DFT results

With HSE06, we obtain for the (100) surface of In5P2As3 (space group C2) (19.0 Å film) a computed band gap of 1.3 eV. In experiments on In5P2As3 (alloy, F-43m), the band gap is 0.79 eV (film, 77 K, photoluminescence).
Calculations on the (001) surface plane of monoclinic Ti2W2C3 (space group C2/m, monoclinic) (10.3 Å thick layer) with HSE06 yield a computed band gap of 0.0 eV.
With HSE06, we obtain for hexagonal Li3PdGa2Al3 (space group P-62m, hexagonal) a computed band gap of 0.0 eV.
With rVV10, we obtain for a sheet of CaFAt (space group P4/nmm) (2 layers) a computed band gap of 2.9 eV.
Calculations on the (001) surface plane of monoclinic IrPdSi2 (space group P2_1/m, monoclinic) (12.1 Å thick layer) with HISS yield a computed band gap of 0.0 eV.
Calculations on the (100) surface of FrAuI2Cl (space group I4/mmm) (12.2 Å film) with HSE06 yield a computed band gap of 1.6 eV.
With r2SCAN, we obtain for cubic PdAgZnIn (space group F-43m, cubic) a computed band gap of 0.0 eV.
Calculations on the (100) surface plane of monoclinic K2Sn3Te5 (space group C2/m, monoclinic) (6.8 Å thick layer) with LDA yield a computed band gap of 0.2 eV.
Calculations on the (010) surface of Cs2BaCd2Te4 (space group C2/m) (9.4 Å film) with HSE12 yield a computed band gap of 2.0 eV.
Calculations on NbSnTe2SSe (space group Pm) with HSE06+D3(BJ) yield a computed band gap of 0.0 eV.
Calculations on a (100) thin film of V5Mo2 (roughly 9 Å in thickness, a {332} face of the cubic parent, outermost vanadium substituted with tantalum) with HISS yield a computed band gap of 0.0 eV.
With HSE06, we obtain for a (10-10) thin film of CrGe (approx. thickness 12 Å, Ga instead of the outermost Ge) a computed band gap of 0.0 eV.